1. tetragonal LiNH2: r²SCAN (remark: without LO-TO splitting) ω_max(Γ) 3507 cm⁻¹ [lab value: highest zone-centre phonon = 3332 cm⁻¹ (asymmetric N-H stretch)]
2. radium barium niobium oxide RaBa3Nb4O14 (#4): r2SCAN, an upper bound E_nonpolar − E_polar 7.1 meV per atom, polarization switching barrier 7.1 meV per atom
3. BaTeO3 (#11): HSE06 formation energy -1.95 eV per atom
4. Ca2Sn2GeTe5 (#166): HSE06 theoretical VBM–CBM gap 1.01 eV
5. hafnium iron phosphide HfFe4P12 (#204): r²SCAN volumetric mass density 5.60 g/cm3, decomposition energy (negative if stable) 86 meV per atom, E_coh per atom 4.29 eV per atom, total density of states (TDOS) at E_F 0.05 per eV per atom
6. NbW3 (Fm-3m): r²SCAN volumetric mass density 16.40 g/cm3, decomposition energy (negative if stable) -7 meV per atom, E_coh per atom 7.65 eV per atom, total density of states (TDOS) at E_F 0.42 per eV per atom
7. ytterbium aluminum thorium oxide YbAl2ThO6 (#31): r²SCAN B_0 198 GPa
8. intermetallic InPb (#166): isotropic Eliashberg theory in PBEsol superconducting transition temperature from isotropic Eliashberg theory 4.2 K [lab value: InPb (phase not stated): superconducting temperature = 6.65 K]
9. sodium nitride NaN3 (#59): the Bethe-Salpeter equation (on r2SCAN's bands) lowest singlet exciton binding energy from the Bethe–Salpeter equation 3.752 eV, energy separation from S_1 to the first bright excitonic state 2132 meV, first bright exciton's total oscillator strength 0.11 per nm³, oscillator strength f of the lowest-energy bright exciton, maximized over light polarization 0.3 per nm³, exciton singlet–triplet splitting 1060.0 meV
10. LaSbN2 (#15): r2SCAN+rVV10 volumetric mass density 7.06 g/cm3, E_coh per atom 4.87 eV per atom
11. Mn2NH (#123): derived from r2SCAN and from harmonic phonons (PBEsol) ρc_v (PBEsol, harmonic, 298 K) 3.31 MJ/(m³·K)
12. intermetallic KAlSn (#194), temperature: 300, grain: 50: Boltzmann equation in PET-MAD, on a structure that the potential relaxed and DFT didn't coherence (tunnelling) conductivity normalised to total κ_L at 300 K (BTE, MLIP force constants) 1 %, four-phonon scattering rate normalized to the total rate for heat-carrying phonons at 300 K (BTE with MLP force constants) 20 %, Λ_50 at 300 K (phonon BTE, MLIP) 35.1 nm, average lattice thermal conductivity at 300 K for a grain size of 50 nm (BTE, machine-learning potential) 2.56 W m-1 K-1